How well do first-principles methods describe KIn(TeO3)2 (Pnma)?

### Volume
| source | value | notes |
|---|---|---|
| r2SCAN meta-GGA | 16.28 Å³/atom | calculated |
| optB88-vdW | 16.15 Å³/atom | calculated |
| r2SCANh | 16.18 Å³/atom | calculated |
| rev-vdW-DF2 | 16.03 Å³/atom | calculated |
| HSE06 hybrid DFT | 16.69 Å³/atom | calculated |
| r2SCAN+D4 | 15.88 Å³/atom | calculated |
| r2SCAN0 | 16.04 Å³/atom | calculated |
| PBE0 | 16.74 Å³/atom | calculated |
| AM05 | 16.75 Å³/atom | calculated |
| DFT (PBE) | 17.42 Å³/atom | calculated |
| DFT (PBEsol) | 15.87 Å³/atom | calculated |
| B3LYP | 17.63 Å³/atom | calculated |
| vdW-DF2 | 17.74 Å³/atom | calculated |
| DFT-LDA | 14.69 Å³/atom | calculated |
| expt. | 16.01 Å³/atom | 298 K, diffraction |